How well do first-principles methods describe LiInSi2O6 pyroxene?

### Volume
| source | value | notes |
|---|---|---|
| measured | 11.19 Å³/atom | diffraction |
| HSE06 | 11.32 Å³/atom | calculated |
| PBEsol | 11.31 Å³/atom | calculated |
| r2SCAN+D3(BJ) | 11.14 Å³/atom | calculated |
| r2SCAN+rVV10 | 11.15 Å³/atom | calculated |
| r²SCAN | 11.27 Å³/atom | calculated |
| SevenNet-l3i5 (machine-learned potential) | 11.74 Å³/atom | calculated |
| SevenNet-0 (machine-learned potential) | 11.74 Å³/atom | calculated |